First-principles data

| compound | symmetry | case | method | remark | result | experiment |
|---|---|---|---|---|---|---|
| TiNb2HfO8 | P2/m | - | PBEsol+SOC | - | magnetic moment per atom 0.11 μB/atom | - |
| Ag2SiO3 | P212121 | - | r2SCAN meta-GGA | - | volume 13.4 Å³/atom | volume 13.35 Å³/atom (diffraction) |
| Al4AgNi2 | R-3m | - | r²SCAN+rVV10 | - | D(E) averaged from about 0.2 eV below to about 0.2 eV above EF 0.400 states/eV per atom | - |
| Pb5SSeTe3 | R3m | - | SCAN+rVV10 | doubtful: it includes the strain energy of another functional's geometry | formation enthalpy -0.25 eV per atom | - |
| C5H5ClIN | P21/m | - | evGW0@PBEsol | - | theoretical direct band gap 4.908 eV | - |
| Cu3Pt | P4/nmm | +1.2% biaxial strain in the (001) plane | DFT (PBEsol) | - | volume 12.4 Å³/atom | - |
| Al5Ni2Co2W | R3m | - | PET-OMat-S (machine-learned potential) | - | second-order elastic constant C44 59.42 GPa; isotropic Poisson ratio (VRH) 0.343; longitudinal acoustic velocity (polycrystalline average) 5.717 km/s; S-wave velocity of the polycrystalline material 2.797 km/s; Debye characteristic temperature from elastic data 401.2 K | - |
| zinc-blende indium antimonide | - | +1.6% biaxial strain in the (110) plane | r2SCAN meta-GGA | - | crystallographic density Dx 5.452 g cm⁻³; average nearest-neighbor distance ⟨dNN⟩ 2.852 Å; shortest bond length from Sb to its first coordination sphere 2.852 Å; longest center-to-vertex distance in the Sb coordination polyhedron 2.870 Å; lattice strain perpendicular to the (110) planes -1.032 % | unstrained InSb (cubic, F-43m): density 5.78 g/cm³ |
| RhCr | R-3m | - | r2SCAN meta-GGA | not the ground state; doubtful | volume 12.6 Å³/atom | - |
| Hf2ZrMoO8 | P-42m | - | MACE-MPA-0 (machine-learned potential) | without LO-TO splitting | ω_max(Γ) 684 cm-1 | - |
| GaPd2Sc | Cmcm | - | MACE-MPA-0 (machine-learned potential) | - | formation enthalpy -0.86 eV per atom | - |
| Mg2Cd3STe4 | Cm | - | r2SCAN meta-GGA | - | bulk modulus B 42 GPa | - |
| V2NbTaPbO11 | R3m | +2% biaxial strain in the (0001) plane, other dimensions held | DFT (PBEsol) | - | energy relative to the unstrained structure 7.371 meV per atom; average of the two in-plane principal stresses (tension taken as positive) 4.141 GPa | - |
| FePdSrAs2 | F222 | +1.6% uniaxial strain along [001] | DFT (PBEsol) | - | lattice parameter a 5.831 Å; b lattice parameter 5.840 Å; c-axis length 11.36 Å; crystallographic density Dx 6.863 g cm⁻³; average nearest-neighbor distance ⟨dNN⟩ 2.615 Å; shortest bond length from Sr to its first coordination sphere 3.291 Å | - |
| n-decane (C10H22) | - | at 1.5 GPa | HSE06+D3 | doubtful | reciprocal of the direction-averaged inverse hole effective mass 2.103 m₀ | - |
| Sn2Ge2SSe3 | I4/mmm | at 4 GPa | r2SCAN meta-GGA | - | lattice parameter a 5.658 Å; c-axis length 11.36 Å; crystallographic density Dx 5.951 g cm⁻³; average nearest-neighbor distance ⟨dNN⟩ 2.806 Å; shortest bond length from S to its first coordination sphere 2.768 Å; longest center-to-vertex distance in the S coordination polyhedron 2.829 Å | - |
| GaCo4Pt4 | I4/mmm | - | DFT-LDA | - | volume 12.7 Å³/atom | - |
| ordered Zr0.75Ti0.25Sb | P3m1 | - | DFT (PBEsol) | - | D(E) averaged from about 0.4 eV below to about 0.4 eV above EF 0.536 states/eV per atom | - |
| CaCd3O4 | Cmmm | on the lattice of Sr3CaO4 | PBE0 | - | theoretical VBM–CBM gap 1.53 eV | - |
| WGaScO6 | P-31c | - | HSE06 hybrid DFT | - | theoretical direct band gap 4.171 eV; reciprocal of the direction-averaged inverse hole effective mass 2.454 m₀ | - |
| Fe3As | P63/mmc | - | r²SCAN+SOC | - | magnetic moment per atom 2.03 μB/atom | - |
| Al5N3O3 | Pmm2 | - | SevenNet-l3i5 (machine-learned potential) | - | volume 11.6 Å³/atom | - |
| HfZrSnSe6 | P312 | - | r²SCAN+rVV10 | - | formation enthalpy -1.13 eV per atom | - |
| epsilon-tantalum nitride | P-62m | +1% uniaxial strain along [1-100] | DFT (PBEsol) | - | energy relative to the unstrained structure 1.506 meV per atom; stress along the uniaxial loading direction (positive for tension) 4.413 GPa | - |
| Al2Hg4Y3 | C2/m | - | HSE06 hybrid DFT | - | D(E) averaged from about 0.2 eV below to about 0.2 eV above EF 0.424 states/eV per atom | - |
| Co3BSbO7 | Cm | - | PBE+U | - | lattice parameter a 9.343 Å; b lattice parameter 13.91 Å; c-axis length 5.040 Å; angle between the a and c axes of the conventional cell 117.3 deg | - |
| C4Cl3CoO4Si | R3 | at 3 GPa | r²SCAN+D3(BJ) | - | me* 5.80 m₀ | - |
| CoMn3Y2Si4 | P-4m2 | - | SevenNet-l3i5 (machine-learned potential) | without LO-TO splitting | ω_max(Γ) 376 cm-1 | - |
| Sr3Ga | P4/mmm | - | r2SCAN meta-GGA | - | volume 41.8 Å³/atom | - |
| C6H11NO2 | P-1 | +1.5% uniaxial strain along [010] | HSE06+D3(BJ) | doubtful: a label or description may not fit the structure that was computed | theoretical VBM–CBM gap 6.58 eV | - |
| Sn5Co4Fe | P4/mmm | - | r²SCAN+rVV10 | - | D(E) averaged from about 0.2 eV below to about 0.2 eV above EF 0.354 states/eV per atom; spin polarization near the Fermi level -24.33 %; max. atomic spin moment ms 1.569 μB | - |
| C4H10N2O4 | P21/c | - | HSE06+D3(BJ) | - | volume 8.5 Å³/atom | volume 7.73 Å³/atom (301 K, diffraction) |